Calculated properties

[r2SCAN] Hf3Ir2Au3 (space group P-62m, #189): CIELAB lightness L* = 75, redness (a*) = 6, CIELAB b* (+ yellow, − blue) = 1, CIELAB chroma = 6
[r2SCAN] CsCdRhF6 (space group Imma): conduction-band effective mass = 2.00 m0
[HSE06] C6H7IO3 (space group P21): calculated smallest direct gap = 3.58 eV, calculated band gap including spin-orbit coupling = 3.51 eV, calculated smallest same-k valence-to-conduction gap with SOC = 3.51 eV
[r2SCAN+rVV10] Na2BaPbBr6 (space group R3, #146): mean atomic volume = 33.5 Å³/atom
[r2SCAN] Sc3Mo (space group Pnma, #62): plasma energy ħω_p = 1.83 eV, root-mean-square Fermi velocity = 2.11 ×10⁵ m/s, product of resistivity and mean free path = 33.6 ×10⁻¹⁶ Ω m², ħω_p,min = 1.63 eV, largest principal plasma frequency = 2.00 eV, resistivity × MFP along the best axis = 27.6 ×10⁻¹⁶ Ω m²
[r2SCAN] U4Ni11Ga20 (space group C2/m): mean atomic volume = 15.2 Å³/atom [observed: volume 15.38 Å³/atom (diffraction)]
[r2SCAN] AgMgPt2O6 (space group Cmmm, #65): mean atomic volume = 11.5 Å³/atom
[r2SCAN+U+rVV10 shifted to the HSE06 gap] CoMn2O6 (space group P-31m, #162): direct-transition absorption onset at α = 1 × 10⁴ cm⁻¹ = 2.85 eV, calculated optical absorption onset relative to Eg = 0.25 eV, direct-transition absorption onset at α = 10 × 10⁴ cm⁻¹ = 3.07 eV, direct absorption coefficient at 589 nm = 0.00 per μm, ideal solar cell efficiency η (thickness L = 0.5 μm, direct absorption) = 5.6 %